MgInNH2 (P-6m2, no. 187) | rev-vdW-DF2 | D_calc: 2.729 g cm⁻³ | average nearest-neighbor distance: 2.182 Å | unit-cell parameter a: 3.447 Å | lattice parameter c: 9.175 Å | average distance from the Mg site to its 6 nearest neighbors: 2.309 Å
Pt3Si3BC (Amm2, no. 38) | DFT (PBE) | D_calc: 7.853 g cm⁻³ | average nearest-neighbor distance: 2.115 Å | unit-cell parameter a: 2.733 Å | b-axis lattice constant: 6.786 Å | lattice parameter c: 15.79 Å | average first-shell bond length around the Si site: 2.822 Å
BaSrZrSnO6 (P42/mmc) | r2SCAN meta-GGA | D_calc: 6.240 g cm⁻³ | average nearest-neighbor distance: 2.228 Å | unit-cell parameter a: 5.848 Å | lattice parameter c: 8.263 Å
ordered In0.5Al0.5Sb (R3m, no. 160) | DFT (PBE) | D_calc: 4.834 g cm⁻³ | average nearest-neighbor distance: 2.735 Å | unit-cell parameter a: 4.538 Å | lattice parameter c: 22.26 Å | average distance from the Al site to its 4 nearest neighbors: 2.732 Å
Li2Pt (P6/mmm, no. 191) | DFT (PBEsol) | D_calc: 8.762 g cm⁻³ | lattice parameter c: 2.630 Å | average distance from the Pt site to its 14 nearest neighbors: 2.727 Å; vs lab value: a = 4.189, c = 2.663 Å (powder X-ray diffraction)
VW2Si6 (C2/m, no. 12) | r2SCAN meta-GGA | D_calc: 8.247 g cm⁻³ | average nearest-neighbor distance: 2.566 Å | unit-cell parameter a: 8.412 Å | b-axis lattice constant: 3.185 Å | lattice parameter c: 9.530 Å | β (conventional cell): 112.2 degrees
VHfSe2S2 (P3m1, no. 156) | rev-vdW-DF2 | D_calc: 5.936 g cm⁻³ | average nearest-neighbor distance: 2.499 Å | unit-cell parameter a: 3.518 Å | lattice parameter c: 11.79 Å | average distance from the Hf site to its 6 nearest neighbors: 2.578 Å
TaWSe4 (P-3m1, no. 164) | PBE+D3(BJ) | D_calc: 9.151 g cm⁻³ | average nearest-neighbor distance: 2.564 Å | unit-cell parameter a: 3.351 Å | lattice parameter c: 25.41 Å | average distance from the W site to its 6 nearest neighbors: 2.547 Å; vs lab value: W0.50Ta0.50Se2 (alloy, CdCl2 type, R-3m): density = 8.999 g/cm³ (powder, X-ray density)
Mg6SSe5 (Cm, no. 8) | DFT (PBE) | D_calc: 3.025 g cm⁻³ | average nearest-neighbor distance: 2.550 Å | unit-cell parameter a: 15.44 Å | b-axis lattice constant: 4.220 Å | lattice parameter c: 9.980 Å | β (conventional cell): 104.7 degrees
WS2 (Pmn21) | PBE+D3(BJ) | D_calc: 7.726 g cm⁻³ | average nearest-neighbor distance: 2.413 Å | unit-cell parameter a: 3.197 Å | b-axis lattice constant: 5.685 Å | lattice parameter c: 11.73 Å | average distance from the S site to its 3 nearest neighbors: 2.435 Å; vs lab value: WS2 (2H, P63/mmc): density = 7.732 g/cm³ (calculated from X-ray cell)
WNbS4 (P-6m2) | rev-vdW-DF2 | D_calc: 6.035 g cm⁻³ | average nearest-neighbor distance: 2.445 Å | unit-cell parameter a: 3.243 Å | lattice parameter c: 12.23 Å | average distance from the Nb site to its 6 nearest neighbors: 2.460 Å
In3Sr (P6_3/mmc, no. 194) | DFT (PBEsol) | D_calc: 6.535 g cm⁻³ | average nearest-neighbor distance: 3.192 Å | unit-cell parameter a: 7.109 Å | lattice parameter c: 5.017 Å | average distance from the In site to its 12 nearest neighbors: 3.382 Å
Cd3SiGe2N6 (C2/m, no. 12) | r2SCAN meta-GGA | D_calc: 7.692 g cm⁻³ | average nearest-neighbor distance: 2.084 Å | unit-cell parameter a: 5.192 Å | b-axis lattice constant: 8.994 Å | lattice parameter c: 5.764 Å | β (conventional cell): 107.5 degrees
Cd2WC2 (Imm2, no. 44) | DFT (PBEsol) | D_calc: 7.898 g cm⁻³ | average nearest-neighbor distance: 2.149 Å | unit-cell parameter a: 3.051 Å | b-axis lattice constant: 8.276 Å | lattice parameter c: 7.205 Å | average distance from the W site to its 4 nearest neighbors: 2.068 Å
AgCuNiSn (F-43m, no. 216), +0.5% biaxial strain in the (001) plane | DFT (PBE) | D_calc: 9.391 g cm⁻³ | average nearest-neighbor distance: 2.716 Å | shortest Ni nearest-neighbour distance: 2.716 Å | longest Ni–neighbour distance in the first coordination sphere: 2.716 Å
CuGaSe2 (Cm) | DFT-LDA | D_calc: 5.722 g cm⁻³ | average nearest-neighbor distance: 2.350 Å; vs lab value: CuGaSe2 (chalcopyrite, I-42d): density = 5.56 g/cm³
Ag3NbS4 (P-43m) | DFT (PBEsol) | D_calc: 4.327 g cm⁻³ | average nearest-neighbor distance: 2.398 Å | unit-cell parameter a: 5.935 Å | average distance from the Ag site to its 4 nearest neighbors: 2.502 Å
PtNi3Ge4 (R3, no. 146) | DFT (PBEsol) | D_calc: 10.14 g cm⁻³ | average nearest-neighbor distance: 2.469 Å | unit-cell parameter a: 6.929 Å | average distance from the Ge site to its 13 nearest neighbors: 2.761 Å
ordered Cd0.5Mg0.5O (R-3m, no. 166) | DFT (PBEsol) | D_calc: 6.283 g cm⁻³ | average nearest-neighbor distance: 2.190 Å | unit-cell parameter a: 3.140 Å | lattice parameter c: 15.67 Å | average distance from the Cd site to its 4 nearest neighbors: 2.333 Å
Pb2TiHfO6 (Pmm2, no. 25) | DFT (PBE) | D_calc: 8.691 g cm⁻³ | average nearest-neighbor distance: 2.048 Å | unit-cell parameter a: 4.049 Å | b-axis lattice constant: 7.998 Å | lattice parameter c: 4.347 Å | average distance from the Hf site to its 6 nearest neighbors: 2.113 Å
Pd6MoSi6 (P6/mmm, no. 191) | DFT (PBE) | D_calc: 7.681 g cm⁻³ | average nearest-neighbor distance: 2.497 Å | unit-cell parameter a: 5.404 Å | lattice parameter c: 7.718 Å | average distance from the Pd site to its 10 nearest neighbors: 2.630 Å
PbHgSeTe (P3m1, no. 156) | DFT (PBE) | D_calc: 6.506 g cm⁻³ | average nearest-neighbor distance: 2.841 Å | unit-cell parameter a: 4.736 Å | lattice parameter c: 8.073 Å | average distance from the Pb site to its 4 nearest neighbors: 3.037 Å
CaMnN2 (P63/mmc), spins alternating (0001) planes | DFT (PBE) | D_calc: 4.677 g cm⁻³ | average nearest-neighbor distance: 2.146 Å
GaSb (P4/mmm, no. 123) | DFT (PBE) | D_calc: 6.305 g cm⁻³ | average nearest-neighbor distance: 2.879 Å | unit-cell parameter a: 4.091 Å | lattice parameter c: 9.040 Å | average distance from the Ga site to its 6 nearest neighbors: 2.959 Å; vs lab value: GaSb (zincblende, F-43m): density = 5.614 g/cm³
1T-RhTe2 (P-3m1, no. 164) | PBE+D3(BJ) | D_calc: 8.530 g cm⁻³ | average nearest-neighbor distance: 2.646 Å | unit-cell parameter a: 3.910 Å | lattice parameter c: 5.265 Å | average distance from the Rh site to its 6 nearest neighbors: 2.646 Å; vs lab value: density = 8.26 g/cm³ (X-ray density), a = 3.92, c = 5.41 Å (CdI2 type, high-temperature form, quenched from 1200 C, X-ray diffraction)
ordered WS1.5Se0.5 (P3m1, no. 156) | rev-vdW-DF2 | D_calc: 8.204 g cm⁻³ | average nearest-neighbor distance: 2.451 Å | unit-cell parameter a: 3.208 Å | lattice parameter c: 12.33 Å | average distance from the W site to its 6 nearest neighbors: 2.464 Å
Rb2PbSnCl6 (P4/mmm) | DFT (PBE) | D_calc: 3.259 g cm⁻³ | average nearest-neighbor distance: 3.040 Å | unit-cell parameter a: 5.651 Å | lattice parameter c: 11.32 Å | average distance from the Cl site to its 2 nearest neighbors: 2.827 Å
SiSn (F-43m) | r2SCAN meta-GGA | D_calc: 4.480 g cm⁻³ | average nearest-neighbor distance: 2.605 Å | unit-cell parameter a: 6.015 Å | smallest separation between any tin atom and another atom: 2.605 Å
SrTaTe3 (P6_3/mmc, no. 194) | DFT (PBEsol) | D_calc: 7.191 g cm⁻³ | average nearest-neighbor distance: 2.963 Å | unit-cell parameter a: 7.626 Å | lattice parameter c: 5.973 Å | average distance from the Sr site to its 12 nearest neighbors: 3.715 Å
Ba3CaMn4O12 (P-3m1, no. 164) | DFT (PBE) (remark: not the ground state) | D_calc: 5.593 g cm⁻³ | average nearest-neighbor distance: 2.108 Å | unit-cell parameter a: 5.633 Å | lattice parameter c: 9.332 Å | average distance from the Ca site to its 12 nearest neighbors: 2.875 Å
NbMoTe3 (P2_1/m, no. 11) | DFT (PBE) | D_calc: 7.923 g cm⁻³ | average nearest-neighbor distance: 2.723 Å | unit-cell parameter a: 7.061 Å | b-axis lattice constant: 3.609 Å | lattice parameter c: 9.754 Å | β (conventional cell): 105.4 degrees
NbC (P63/mmc) | DFT (PBE) | D_calc: 6.596 g cm⁻³ | average nearest-neighbor distance: 2.138 Å | unit-cell parameter a: 3.704 Å | lattice parameter c: 4.447 Å | average distance from the C site to its 4 nearest neighbors: 2.160 Å; vs lab value: NbC (cubic, Fm-3m): density = 7.82 g/cm³ (298 K)